At the RPBE level, orthorhombic RuPdGe₂ (Pmn2₁) ((100) plane strained biaxially by +1.5%) shows an average volume per atom of 16.2 Å3/atom.

At the r²SCAN+rVV10 level, monoclinic ZrWSe₄ (P2/m) shows an average volume per atom of 22.6 Å3/atom.

At the DFT (PBE) level, cubic Al₂Ru (Fm-3m) shows an average volume per atom of 16.9 Å3/atom.

According to PET-OMat-S (machine-learned potential), cubic Li₂Bi (Fd-3m) has an average volume per atom of 21.3 Å3/atom.

Measurements on CdTiO3 (R-3) find a volume of 11.85 Å³/atom (diffraction). At the DFT-LDA level, ilmenite CdTiO3 (R-3) shows an average volume per atom of 11.3 Å3/atom.

At the r2SCAN meta-GGA level, monoclinic Zr₂SbAs₃S₁₂ (Pm) shows an average volume per atom of 29.2 Å3/atom.

According to EAM (force field), rhombohedral MoAg (R-3m) has an average volume per atom of 17.4 Å3/atom.

At the MACE-MPA-0 (machine-learned potential) level, tetragonal ordered W₀.₅Mo₀.₅Si₂ (P4/mmm) shows an average volume per atom of 13.5 Å3/atom.